First-principles data

compound	symmetry	case	lab value	theory	remark	result
Co	P4132	-3.6% biaxial strain in the (001) plane	unstrained Co (Fm-3m): volume = 11.17 Å³/atom (diffraction)	EAM (force field)	-	atomic volume 11.3 Å³/atom
SmCoSi	P4/nmm	P = 6 GPa	SmCoSi (PbFCl type, P4/nmm) at ambient pressure: a = 4.01, c = 6.776 Å	DFT-PBEsol	-	lattice parameter a 3.816 Å; lattice parameter c 6.768 Å; D_calc 7.997 g/cc; ⟨dNN⟩ 2.478 Å; smallest first-neighbour distance of silicon 2.251 Å; d_max from Si to its first coordination shell 2.251 Å
CHN5O3	Cc	-2.4% uniaxial strain along [001]	CHN5O3 (Cc): a = 7.995, b = 9.14, c = 6.227 Å (single crystal, 173 K, single-crystal X-ray diffraction, on the paper's own axes)	HSE06+D3	-	lattice parameter a 8.023 Å; lattice parameter c 6.162 Å; D_calc 1.923 g/cc; ⟨dNN⟩ 1.221 Å; smallest first-neighbour distance of oxygen 1.013 Å; d_max from O to its first coordination shell 1.218 Å
Nb3AlN2	P63/mmc	-2% biaxial strain parallel to (0001)	-	DFT (LDA)	-	mean density of states in a window of roughly ±0.4 eV centred on EF 0.636 states/eV per atom
rhombohedral double perovskite Ba2BiTaO6	-	P = 4 GPa	-	EV93	-	photon energy at which the absorption coefficient reaches 10 μm⁻¹ 3.442 eV; reflectivity at 589 nm 17.43 %; refractive index at a wavelength of 589 nm 2.433; k (589 nm) 0.000; refractive index at a wavelength of 193 nm 1.876; k (193 nm) 1.502
Ni3Sn2Sb	Cmcm	-	-	BEEF-vdW	-	mean density of states in a window of roughly ±0.4 eV centred on EF 0.518 states/eV per atom
WCo5PtAl	Amm2	-	-	SOGGA	doubtful: it includes the strain energy of another functional's geometry	E_f -0.18 eV atom⁻¹
TiMoCo8Al2	P3m1	-	-	DFT-PBEsol	-	C13 140.2 GPa; C33 381.6 GPa; C44 60.19 GPa; maximum local spin moment 0.726 Bohr magnetons; Poisson's ratio (Voigt–Reuss–Hill average) 0.328; polycrystalline longitudinal sound velocity 6.564 km/s
PdPt	Cmmm	-	-	DFT-r2SCAN	doubtful: the cells may differ in a second way, such as a distortion that only some of them made, so their differences needn't come from the stated change	E_f 0.00 eV atom⁻¹
Ti6MgS2	P-62m	-	-	DFT-r2SCAN	-	E_f -0.54 eV atom⁻¹
cuprous oxide	Fd-3m	-	Cu2O (cuprite, Pn-3m): band gap = 2.2 eV	DFT-HSE06	-	theoretical direct band gap 2.606 eV
B2AsP	P-4m2	-	-	mBJ	-	theoretical direct band gap 1.581 eV
strontium metatantalate	C2/m	-	-	BEEF-vdW	doubtful	orientationally averaged effective hole mass (harmonic average) 1.428 m_0
Pb3ZrTi2O9	P4/mmm	-	-	DFT-r2SCAN	-	lattice parameter a 4.035 Å; lattice parameter c 11.98 Å; D_calc 8.109 g/cc; ⟨dNN⟩ 2.136 Å; smallest first-neighbour distance of zirconium 2.017 Å; d_max from Zr to its first coordination shell 2.135 Å
MnFe2In3	P4/mmm	-	-	DFT-HSE06	not the ground state	net magnetic moment μ 1.49 μ_B/atom
Mo2NbW5	Cmmm	-	-	DFT-HSE06	-	atomic volume 15.9 Å³/atom